formula & space group & measured & method & remark & result \\
\hline
tetragonal WMoCuAl$_5$ & P4/mmm & - & DFT (PBEsol) & doubtful & ρ(300 K) 24.1 μΩ-cm \\
dolomite (CaMgC$_2$O$_6$) & - & shear modulus 45 GPa (dolomite, isotropic polycrystalline average), Young's modulus 116.6 GPa (dolomite), C11 204.1 GPa (Brillouin scattering), C12 71 GPa (dolomite), C13 57.4 GPa (dolomite, 298 K) & DFT (PBEsol) & - & isotropic shear modulus μ (Hill approximation) 45.89 GPa; E$_{Hill}$ 118.8 GPa; elastic constant C$_{11}$ 205.9 GPa; elastic constant C$_{12}$ 71.41 GPa; elastic constant C$_{13}$ 61.75 GPa \\